First-principles data

Experimentally, Co2Si (Pnma) has a volume of 10.89 Å³/atom (diffraction). Calculations on Co₂Si in P6₃/mmc, No. 194 with r²SCAN yield a volume of 10.3 Å³ per atom. With r2SCAN+D3(BJ), we obtain for Nb₂OSe₃ in P3m1, No. 156 a volume of 19.2 Å³ per atom. With r²SCAN, we obtain for C₂SbV₄Zn in P6̄m2, No. 187 a volume of 12.7 Å³ per atom. With PET-MAD-S 1.6 (machine-learned potential), we obtain for AsClMg₂ in P4/mmm, No. 123 a volume of 20.2 Å³ per atom. Experimentally, BiVO4 (I41/amd) has a volume of 14.63 Å³/atom (diffraction). Calculations on tetragonal zircon BiVO4 in I41/amd with mBEEF yield a volume of 14.4 Å³ per atom. With r²SCAN, we obtain for HfO₄Zr in P4̄m2, No. 115 a volume of 11.1 Å³ per atom. Calculations on Ge₂HgNiY in I4̄m2, No. 119 with r²SCAN yield a volume of 18.6 Å³ per atom. Calculations on Y2InBiO7 in Ama2 with GGA-PBEsol yield a volume of 13.4 Å³ per atom. Calculations on Cu₂F₆Ti in P3̄1m, No. 162 with GGA-PBEsol yield a volume of 11.7 Å³ per atom. Calculations on Au₂Bi₂CsK₃ in Pm, No. 6 with LDA yield a volume of 33.9 Å³ per atom. Measurements on BaSi2 (P-3m1) at ambient pressure find a volume of 25.20 Å³/atom (diffraction). Calculations on trigonal BaSi₂ in P3̄m1, No. 164 (at 6 GPa) with LDA yield a volume of 22.0 Å³ per atom. Calculations on Ag₃AuSn₂ in P3̄m1, No. 164 with AM05 yield a volume of 19.3 Å³ per atom. With MS1, we obtain for Bi₂CaO₆Ti in R3, No. 146 a volume of 14.3 Å³ per atom. With r2SCAN+rVV10, we obtain for HfMn₂Nb in P4/mmm, No. 123 a volume of 14.7 Å³ per atom. With GGA-PBEsol, we obtain for IrSnSr in P4/nmm, No. 129 a volume of 24.9 Å³ per atom. Calculations on Ag₂CdSe₄Si in I4̄2m, No. 121 (uniaxial strain ε = +0.5% along [001]) with B3LYP+SOC yield a volume of 27.4 Å³ per atom.